tetragonal Cu2AuSbS4 (space group #121) (under uniaxial strain of +2% in the [001] direction) was studied in PBEsol+D3(BJ), where its calculated bandgap equals 0.00 eV.
Within r2SCAN, RuCoNiAl3 (space group P4mm) is found to have a cell volume per atom of 12.2 A^3/atom.
Within optB88-vdW, orthorhombic Al3CuAg2 (space group #65) is found to have a cell volume per atom of 15.9 A^3/atom.
CdInAlSe3Te (space group P1) (+1.2% uniaxial strain along [100]) was studied in r2SCAN, where its static relative permittivity equals 9.7.
Within rVV10, monoclinic selenium tetrafluoride (space group #4) (at 1 GPa) (remark: doubtful) is found to have a length of lattice vector a of 5.091 angstrom, a cell parameter along the c axis of 5.510 angstrom and a relative volume change of -6.558 %.
Within HSE06, monoclinic SnAu2BaTe2Se2 (space group #5) (remark: without LO-TO splitting) is found to have an ω_max(Γ) of 224 cm⁻¹.
Within PET-MAD-S 1.6 (machine-learned potential), Mg6GaAl (space group P4/mmm) is found to have a frequency of the lowest Γ-point optical mode (negative values denote imaginary frequencies) of 105.3 cm⁻¹.
Within PET-MAD-S 1.6 (machine-learned potential), tetragonal WCd3N4 (space group #121) is found to have a bulk modulus of 121 GPa.
Within MACE-MPA-0 (machine-learned potential), Cd2Si2PAs3 (space group C2) is found to have an isotropic shear modulus μ (Hill approximation) of 24.87 GPa, a Young's modulus (Voigt–Reuss–Hill average) of 66.38 GPa, a Poisson's ratio (Voigt–Reuss–Hill average) of 0.335, an isotropic aggregate VP of 4.637 km/s, a polycrystalline transverse sound velocity of 2.312 km/s and a Debye temperature ΘD from the average sound velocity of 267.9 K.
tetragonal Co2ZrLa (space group #123) was studied in HSE06, where its cell volume per atom equals 18.1 A^3/atom.
Within vdW-DF-C09, orthorhombic Ga2ZnRh6Hf3 (space group #71) (remark: doubtful: it includes the strain energy of another functional's geometry) is found to have a formation energy of -0.88 eV atom⁻¹.
Within r2SCAN+SOC, beta-tungsten (under uniaxial strain of +0.5% in the [110] direction) is found to have a cell volume per atom of 16.2 A^3/atom. In the lab, unstrained W (Pm-3n) shows a volume of 16.42 Å³/atom (diffraction).